Simulation summary

Calculations on TbCo3B2 (P6/mmm) with r²SCAN yield a volume of 10.7 Å³/atom. Experimentally, it has a volume of 11.07 Å³/atom (diffraction).
With r2SCANh, we obtain for KLaTcO4 (P4/nmm) a band gap by r2SCANh of 2.29 eV and an excess of the least direct gap over the band gap by r2SCANh of 0.00 eV.
Calculations on Cl6 Fe1 W1 (Cc) with r2SCAN+U+rVV10 yield a density of 3.97 g/cm³.
With r²SCAN, we obtain for SrPdIn4 (Cmcm) a magnetic moment of 0.00 μB/atom.
With r2SCANh, we obtain for Bi2 Cs1 I1 O3 (R3m) a formation energy of -1.33 eV/atom.
Calculations on As1 Co2 La1 N1 (Cmcm) with r²SCAN yield a magnetic moment of 0.00 μB/atom.
With PBE, we obtain for Cr1 Mg2 O6 W1 (R3) a volume of 10.7 Å³/atom.
With HSE06, we obtain for B1 Ga1 O4 Sr1 (R3) a theoretical band gap of 5.25 eV.